When Ga2Li2Se3Te [C2] (-1% biaxial strain parallel to (010)) is calculated with r2SCAN meta-GGA (remark: without LO-TO splitting), the top zone-centre optical mode is 344 cm-1. When Cd2YSbO6 [R3] ([0001], [11-20] shear strain component = +1.5%) is calculated with HSE06 hybrid DFT (remark: without LO-TO splitting), the top zone-centre optical mode is 723 cm-1. When CaTaGe [P4/nmm] is calculated with DFT (PBEsol) (remark: without LO-TO splitting), the top zone-centre optical mode is 223 cm-1. We ran rVV10 on HfSSe [P3m1] (+1% biaxial strain parallel to (0001)) (remark: without LO-TO splitting) and found that its top zone-centre optical mode is 301 cm-1. We ran DFT (PBEsol) on HfAl2ZnO6 [R3] (remark: without LO-TO splitting) and found that its top zone-centre optical mode is 695 cm-1. When monoclinic In2Ge2O7 (+1.5% biaxial strain parallel to (001)) is calculated with r2SCAN meta-GGA (remark: without LO-TO splitting), the top zone-centre optical mode is 1007 cm-1. We ran DFT (PBEsol) on Mg3CdS4 [Pmm2] (remark: without LO-TO splitting) and found that its top zone-centre optical mode is 354 cm-1. When CaTlSbBr2Cl4 [C2] is calculated with DFT (PBEsol) (remark: without LO-TO splitting), the top zone-centre optical mode is 237 cm-1. When NiRhCaGe2 [I-4m2] (lattice parameters set to CaRhNiSi2 values) is calculated with DFT (PBEsol) (remark: without LO-TO splitting), the top zone-centre optical mode is 303 cm-1. We ran DFT (PBEsol) on NbRbO3 [R3m] (remark: without LO-TO splitting) and found that its top zone-centre optical mode is 573 cm-1. We ran PET-OMAD-S (machine-learned potential) on WC-type NbN [P-6m2] (at 5 GPa) (remark: without LO-TO splitting) and found that its top zone-centre optical mode is 559 cm-1. When unstrained TeO2 (P43212) is measured, the highest zone-centre phonon is 786 cm⁻¹ (single crystal, 85 K, Raman scattering). When TeO2 [C2] (+3% biaxial strain parallel to (100)) is calculated with r2SCAN meta-GGA (remark: without LO-TO splitting), the top zone-centre optical mode is 769 cm-1. We ran r2SCAN meta-GGA on SnNaH [P2_1/m] (remark: without LO-TO splitting) and found that its top zone-centre optical mode is 1463 cm-1. When WZn2MgO6 [R3] is calculated with HSE06 hybrid DFT (remark: without LO-TO splitting), the top zone-centre optical mode is 851 cm-1. We ran EAM (force field) on Al2Ag2Mg [C2/m] (remark: doubtful: it relaxed to a cell whose proportions differ from the given one's by over 8%; without LO-TO splitting) and found that its top zone-centre optical mode is 250 cm-1. When PtCaCN [P4/nmm] is calculated with MACE-MPA-0 (machine-learned potential) (remark: without LO-TO splitting), the top zone-centre optical mode is 1456 cm-1. We ran vdW-DF-cx on F [R-3m] (at 1 GPa) (remark: without LO-TO splitting) and found that its top zone-centre optical mode is 962 cm-1. We ran DFT (PBEsol) on CdPtW [P4/nmm] (-1.5% biaxial strain parallel to (001)) (remark: without LO-TO splitting) and found that its top zone-centre optical mode is 220 cm-1. When BeMg3S2Se2 [R3m] is calculated with PET-OMAD-S (machine-learned potential) (remark: without LO-TO splitting), the top zone-centre optical mode is 570 cm-1. We ran PET-MAD-S 1.6 (machine-learned potential) on Ca2CuZn3 [R-3m] (remark: without LO-TO splitting) and found that its top zone-centre optical mode is 216 cm-1. In the lab, CuWO4 (P-1) shows a highest zone-centre phonon of 906 cm⁻¹ (single crystal, Raman scattering). When monoclinic wolframite-type CuWO4 [P2/c] is calculated with HSE06 hybrid DFT (remark: not the ground state; without LO-TO splitting), the top zone-centre optical mode is 958 cm-1. When In2SnF4 [I4/mmm] is calculated with DFT-LDA (remark: without LO-TO splitting), the top zone-centre optical mode is 338 cm-1. When Cd4BeSSe4 [Imm2] is calculated with r2SCAN meta-GGA (remark: without LO-TO splitting), the top zone-centre optical mode is 467 cm-1. When Zr3Ir2AgAl3 [P-62m] is calculated with PET-MAD-S 1.6 (machine-learned potential) (remark: without LO-TO splitting), the top zone-centre optical mode is 320 cm-1. When PbKCsF6 [P3m1] (-3% (0001) biaxial strain, out-of-plane dimension fixed) is calculated with DFT (PBEsol) (remark: without LO-TO splitting), the top zone-centre optical mode is 501 cm-1. When CoRhFeSi [F-43m] (uniaxial [001] strain of -2%) is calculated with DFT (PBEsol) (remark: without LO-TO splitting), the top zone-centre optical mode is 293 cm-1. We ran DFT (PBEsol) on NaInSe2 [R-3m] (remark: without LO-TO splitting) and found that its top zone-centre optical mode is 201 cm-1. When Sn2Te3 [R-3m] is calculated with DFT-LDA (remark: without LO-TO splitting), the top zone-centre optical mode is 166 cm-1. When MgCdZn2S4 [P-42m] is calculated with r2SCAN meta-GGA (remark: without LO-TO splitting), the top zone-centre optical mode is 357 cm-1. We ran SOGGA on Ba2IrH5 [I4mm] (remark: without LO-TO splitting) and found that its top zone-centre optical mode is 1923 cm-1. We ran r2SCAN+rVV10 on RuNa2Cl6 [R-3] (remark: without LO-TO splitting) and found that its top zone-centre optical mode is 330 cm-1. We ran r2SCAN meta-GGA on ReW2 [Cmmm] (remark: without LO-TO splitting) and found that its top zone-centre optical mode is 208 cm-1.